{"compound": "TiMoN2", "space_group": "P-3m1", "method": "revPBE", "remark": "doubtful", "density of states within about 0.2 eV of the Fermi level [states/eV per atom]": 0.271, "mean Fermi velocity [10⁵ m/s]": 3.472}
{"compound": "bcc Fe", "space_group": "Im-3m", "method": "DFT-PBEsol", "density of states within about 0.2 eV of the Fermi level [states/eV per atom]": 0.972, "mean Fermi velocity [10⁵ m/s]": 3.941, "spin polarisation near the Fermi level [%]": 45.71, "largest spin moment on one atom [μB]": 2.189, "measured": "ordered moment = 2.2 μB (for Fe, neutron scattering)"}